crystal & symmetry & case & method & remark & ω_max(Γ) [cm-1] & experiment \\
\hline
corundum-type In2O3 & R-3c & - & DFT (LDA) & without LO-TO splitting & 605 & highest zone-centre phonon = 590.3 cm⁻¹ (powder, room-temperature Raman scattering) \\
WMo2 & P-3m1 & +1.2% biaxial strain in the (0001) plane & DFT-PBEsol & without LO-TO splitting & 231 & - \\